DFT results

Calculations on a (001)-oriented GeScTb surface [I4/mmm] (7.7 Å film) with PBEsol yield a largest spin moment on one atom of 5.749 μB.
Calculations on As$_2$Hg$_3$S$_3$Se$_{10}$Zn$_{12}$ [Cm] (middle pair) with PBEsol+D3(BJ) yield a largest spin moment on one atom of 0.000 μB.
With HSE06, we obtain for Cr$_4$S$_8$Sn [F$\bar{4}$3m] a largest spin moment on one atom of 2.977 μB.
Calculations on B$_6$Co$_4$O$_{13}$ [I$\bar{4}$3m] with rMS-RPBEl (remark: not the ground state) yield a largest spin moment on one atom of 2.654 μB.
Calculations on BaNiO4Pd [Imma, No. 74] with WC yield a largest spin moment on one atom of 1.464 μB.
Calculations on a film, in (0001) orientation, of Li$_2$NiO$_2$ (about 10 Å thick) with LDA+U yield a largest spin moment on one atom of 1.734 μB.
With HSE03, we obtain for orthorhombic perovskite lanthanum vanadite (remark: not the ground state) a largest spin moment on one atom of 1.494 μB. Measurements on it find an ordered moment of 1.3 μB (for V, roughly, by neutron scattering).
Calculations on W substituting for Ti in β-Al2TiO5 [Cmcm] (1 in 6) with DD-r2SCANH (remark: doubtful: differences from other cells or methods may come from unequal k-meshes, smearings or other settings) yield a largest spin moment on one atom of 1.017 μB.
With r2SCAN+SOC, we obtain for a (11$\bar{2}$0)-oriented H$_6$MnNaRb$_2$ surface [P$\bar{3}$m1] (5.9 Å film) a largest spin moment on one atom of 2.099 μB and a largest orbital moment on one atom, in size of 0.012 μB.
With PBEsol, we obtain for a (111)-oriented Br$_6$Cs$_2$Np surface [Fm$\bar{3}$m] (6.3 Å film) a largest spin moment on one atom of 2.965 μB.
With rSCAN, we obtain for FeK$_2$O$_4$Tl [I$\bar{4}$] (remark: not the ground state) a largest spin moment on one atom of 3.900 μB.
With HSE06, we obtain for Cs2OsCl6 [Fm-3m] a largest spin moment on one atom of 1.622 μB.
With r2SCAN, we obtain for a (100)-oriented NbNiSi$_2$ surface [P4/nmm] (3.5 Å film) a largest spin moment on one atom of 0.000 μB.
Calculations on a (110)-oriented Cl$_6$Cs$_2$FeLi surface [Fm$\bar{3}$m] (7.1 Å film) with r2SCAN+rVV10 (remark: not the ground state) yield a largest spin moment on one atom of 4.007 μB.
With HSEsol, we obtain for GeMn$_6$N$_2$Zn [P4/mmm] a largest spin moment on one atom of 3.543 μB.
With HLE17, we obtain for the (110) surface of Mn2As2O7 [C2/m] (10.4 Å film) (remark: not the ground state) a largest spin moment on one atom of 4.679 μB.
Calculations on IrO$_6$PoRb [P312] with r2SCAN yield a largest spin moment on one atom of 0.992 μB.
Calculations on a neutral yttrium vacancy defect (Vac$_{\mathrm{Y}}$) in AlLuO$_6$Y$_2$ [R$\bar{3}$] (30-atom cell) with r2SCAN yield a largest spin moment on one atom of 0.549 μB.
Calculations on the (100) surface of Cs2ReFBr5 [I4mm] (14.9 Å film) with HSE06 (remark: not the ground state) yield a largest spin moment on one atom of 1.661 μB.
With r2SCAN+rVV10, we obtain for Cu$_2$GeO$_4$ [C2/c] a largest spin moment on one atom of 0.689 μB. Experimentally, Cu2GeO4 (I41/amd) has an ordered moment of 0.89 μB (for Cu, 2 K, neutron powder diffraction).
With PBEsol, we obtain for a (010)-oriented CoCu$_2$Sc$_3$ surface [Cmmm] (13.4 Å film) (remark: doubtful) a largest spin moment on one atom of 0.314 μB.
Calculations on Cs2CdNiF6 [Fm-3m] with AM05+U (remark: not the ground state) yield a largest spin moment on one atom of 1.848 μB.
With PBEsol, we obtain for a neutral niobium vacancy defect (Vac$_{\mathrm{Nb}}$) in a sheet of InNbO$_3$ (30-atom cell) (remark: doubtful: differences from other cells or methods may come from unequal k-meshes, smearings or other settings) a largest spin moment on one atom of 0.156 μB.
With HSE06, we obtain for a bismuth substitutional on silicon (Bi$_{\mathrm{Si}}$) (site 2 of 5) in Si$_5$Sn$_2$ [C2/m] (1 in 30) a largest spin moment on one atom of 0.079 μB.
With r2SCAN+rVV10, we obtain for the Mn_Zn⁰ defect in Mn2ZnC [P63/mmc, No. 194] (32-site supercell) (remark: doubtful: the result may have an error that comes from the set-up or the analysis) a largest spin moment on one atom of 3.929 μB.
Calculations on the neutral hydrogen interstitial (H$_{\mathrm{i}}$) in stillwellite-type strontium borophosphate (24-atom cell) with optB88-vdW (remark: doubtful: differences from other cells or methods may come from unequal k-meshes, smearings or other settings) yield a largest spin moment on one atom of 0.351 μB.
With PBEsol, we obtain for a chlorine substitutional on sulfur (Cl$_{\mathrm{S}}$) (4-fold site) in BaCo$_2$S$_3$ [Cmcm] (1 in 12) a largest spin moment on one atom of 1.295 μB.
Calculations on the (100) surface of VO2 [P-1] (13.8 Å film) with HSEsol yield a largest spin moment on one atom of 1.539 μB.
Calculations on a nanosheet of I$_6$Mn$_2$Pb [C2/m] (1 layer) with HSE06+D3 yield a largest spin moment on one atom of 4.556 μB.
With MGGAC, we obtain for a silver substitutional on cadmium (Ag$_{\mathrm{Cd}}$) in CdGaInO$_4$ [Cm] (1 in 4) a largest spin moment on one atom of 0.515 μB.
Calculations on ilmenite nickel titanate [R$\bar{3}$] with PBEsol+U (remark: not the ground state) yield a largest spin moment on one atom of 1.752 μB. Experimentally, NiTiO3 (R-3) has an ordered moment of 2.2 μB (trigonal, for Ni, 4.2 K).
With r2SCAN, we obtain for N substituting for O (site 4 of 4) in TiSi3O8 [P2/m] (12.5% N) (remark: doubtful) a largest spin moment on one atom of 0.601 μB.